compound & space group & case & functional & remark & calculated band gap [eV] & measured \\
\hline
AgHg$_{2}$GaS$_{4}$ & I$\bar{4}$2m & - & GW (G0W0@HSE06) & - & 1.22 & - \\
Mg$_{2}$PbS$_{3}$ & P$\bar{3}$m1 & - & HISS & - & 2.05 & - \\
Ca$_{3}$LaPd$_{2}$Zn$_{4}$ & C2 & - & HISS & - & 0.00 & - \\
In$_{2}$PSb & P3m1 & - & HISS & - & 0.24 & - \\
Ca$_{3}$ZnO$_{4}$ & Cmmm & -2.4% uniaxial strain parallel to [001] & optB88-vdW & - & 3.03 & - \\
Ta$_{3}$Rh$_{5}$ & Cmmm & (001) plane strained biaxially by +1.6%, remaining dimensions unchanged & DFT-HSE06 & - & 0.00 & - \\
LiScPtSn & F$\bar{4}$3m & - & sX-LDA & - & 0.48 & - \\
MgHg$_{6}$Te$_{7}$ & R3m & +1.6% uniaxial strain parallel to [0001] & DFT-HSE06 & - & 0.15 & - \\
ilmenite-type MnNiO$_{3}$ & - & (0001) plane strained biaxially by -2% & ωB97X & - & 8.36 & MnNiO3 (rhombohedral, R-3): band gap 2.2 eV (nanostructure, UV-visible absorption) \\
Cu$_{2}$NiPt & P4/mmm & - & DFT-r2SCAN & - & 0.00 & - \\
BaSrSn$_{2}$S$_{6}$ & Amm2 & - & mTASK & - & 1.15 & - \\
ZnIn$_{2}$TiO$_{6}$ & R3 & - & r2SCANh & - & 3.79 & - \\
monoclinic Bi$_{2}$O$_{3}$ & - & under 10 GPa pressure & DFT-HSE06 & - & 2.98 & Bi2O3 (α, monoclinic, P21/c) at ambient pressure: band gap 2.8 eV \\
1T-TiTe$_{2}$ & P$\bar{3}$m1 & same cell size and shape as TaTe$_{2}$ & LDA (VWN) & - & 0.00 & unstrained TiTe2 (P-3m1): band gap 0 eV (metallic, no gap) \\
Pt$_{5}$Mg & P4/mmm & - & DFT-HSE06 & - & 0.00 & - \\
zircon-type HfSiO$_{4}$ & - & +4.5% [110]/[001] shear strain & RS-DDH & - & 7.94 & unstrained HfSiO4 (amorphous): band gap 6.0 eV \\
RhNi$_{3}$Zn$_{4}$ & P4/mmm & - & DFT-HSE06 & - & 0.00 & - \\
Ge$_{3}$Si & Pmma & (010) plane strained biaxially by -3% & DFT-HSE06 & doubtful & 0.43 & - \\
In$_{2}$BNP$_{2}$ & Cm & -1.5% uniaxial strain parallel to [001] & revTPSS & - & 0.00 & - \\
Ca2IrPt3 & R-3m & - & HISS & - & 0.00 & - \\
Ga$_{2}$O$_{3}$ & R$\bar{3}$ & under 3 GPa pressure & DFT (LDA) & - & 2.91 & Ga2O3 (β, C2/m) at ambient pressure: band gap 4.6 eV \\
Cd2Hg2Se3Te & Pm & - & B3PW91 & doubtful: the run may have ended in a false, metastable or unconverged electronic or spin state & 0.37 & - \\
Mg$_{3}$ZnO$_{4}$ & C2/m & (010) plane strained biaxially by -0.8% & SCAN0 & - & 6.43 & - \\
YSc$_{3}$S$_{6}$ & Cm & - & r2SCAN+D3(BJ) & - & 2.01 & - \\
MgSc$_{2}$HfN$_{4}$ & P2/m & - & DFT-HSE06 & - & 0.74 & - \\
CdZn5S4Se2 & P3m1 & +2.25% shear strain between [11-20] and [1-100] & DFT-HSE06 & - & 1.78 & - \\
A15 Nb$_{3}$Ge & Pm$\bar{3}$n & +3% uniaxial strain parallel to [001] & HISS+SOC & - & 0.00 & unstrained Nb3Ge (Pm-3n): band gap 0 eV (a metal, no gap) \\
K$_{3}$Ag$_{3}$BiP & R3m & - & DFT-HSE06 & - & 1.74 & - \\
Ru$_{5}$Si & Cmmm & - & DFT-HSE06 & - & 0.00 & - \\
Au$_{4}$H$_{4}$SeS$_{3}$ & Cm & - & evGW0@r2SCAN & doubtful: the step to a band edge, which was taken from another method's bands, may not hold here & 2.98 & - \\
MgAlIn$_{2}$ & I$\bar{4}$m2 & (001) plane strained biaxially by -3% & DFT (LDA) & - & 0.00 & - \\
CuYTe$_{2}$ & R3m & - & GW (G0W0@r2SCAN) & - & 0.70 & CuYTe2 (low-temperature trigonal, P-3m1): band gap 0.6 eV (ceramic) \\